Calculated properties

With HSE06, we obtain for tetragonal SnNbPb2O6 (P4/mmm) a calculated bandgap of 0.00 eV. Calculations on alpha-AgGaO2 (R-3m) with SCAN0 yield a calculated bandgap of 3.13 eV. Experimentally, AgGaO2 (R-3m) has an optical gap of 2.4 eV (powder, optical onset).